PET-OMAD-S (machine-learned potential) run on tetragonal Al₂NbRu₃ in No. 123 finished: volume per atom = 14 Å^3/atom
r2SCAN run on trigonal Al₂Cu in No. 164 finished: a-axis length = 2.819 Å, cell length c = 6.204 Å, crystallographic density Dx = 4.571 g/cc, ⟨dNN⟩ = 2.556 Å [experimental value: Al2Cu (θ, I4/mcm): density 4.27 g/cm³]
PBEsol run on AlN, -1% biaxial strain in the (0001) plane (remark: doubtful: the result may have an error that comes from the set-up or the analysis) finished: orientationally averaged effective hole mass (harmonic average) = 0.758 m_e
r2SCAN run on tetragonal MgHgS₂ in No. 115 finished: calculated direct band gap = 1.632 eV
revTPSS run on cubic NaBr in No. 225, on the lattice of NaCl finished: orientationally averaged effective hole mass (harmonic average) = 0.858 m_e
GW (G₀W₀@PBE) run on rock salt SrSe in No. 225, -2.4% uniaxial strain along [110] finished: calculated band gap = 3.3 eV [experimental value: unstrained SrSe (NaCl type, Fm-3m): optical gap 3.73 eV (300 K, absorption edge)]
LDA run on antifluorite Mg₂Pb finished: volume per atom = 25 Å^3/atom [experimental value: volume 26.62 Å³/atom (diffraction)]
PBEsol run on tetragonal ZrO₂ in No. 141, on the lattice of TiO2 finished: ⟨dNN⟩ = 1.921 Å, ⟨d⟩ from the Zr site to its 6 NNs = 1.957 Å
PBEsol run on Ta3HfC4 in P4/mmm finished: intrinsic resistivity at 300 K = 19 micro-ohm cm
PET-OMAD-S (machine-learned potential) run on A-type La₂O₃ (remark: doubtful: it relaxed to a cell whose proportions differ from the given one's by over 8%) finished: bulk modulus B0 = 148 GPa [experimental value: bulk modulus 113 GPa (powder, high-pressure equation of state)]
r2SCAN run on ZrPd2Si2 in I4/mmm, on the lattice of ZrNi2Si2 finished: density of electronic states g(E) within roughly 0.2 eV on either side of the Fermi level = 0.464 states/eV per atom
r2SCAN run on tetragonal NbMo₃ in No. 123 finished: θD from the mean sound velocity = 437.9 K
r2SCAN run on LiAl in Fd-3m, on the lattice of LiZn finished: density of electronic states g(E) within roughly 0.2 eV on either side of the Fermi level = 0.124 states/eV per atom
PBEsol run on rhombohedral ZnSiN₂ in No. 166 finished: static relative permittivity = 42
PBE run on face-centered tetragonal In, +1.5% biaxial strain in the (110) plane (remark: doubtful) finished: E_strain = 2.200 meV per atom
PBEsol run on tetragonal Sc₂InN₃ in No. 139 finished: second-order elastic constant C33 = 336.7 GPa, second-order elastic constant C44 = 137.3 GPa, Poisson's ratio (Hill) = 0.229, polycrystalline P-wave velocity = 8.014 km s⁻¹, shear sound speed (polycrystalline) = 4.751 km s⁻¹, θD from the mean sound velocity = 690.3 K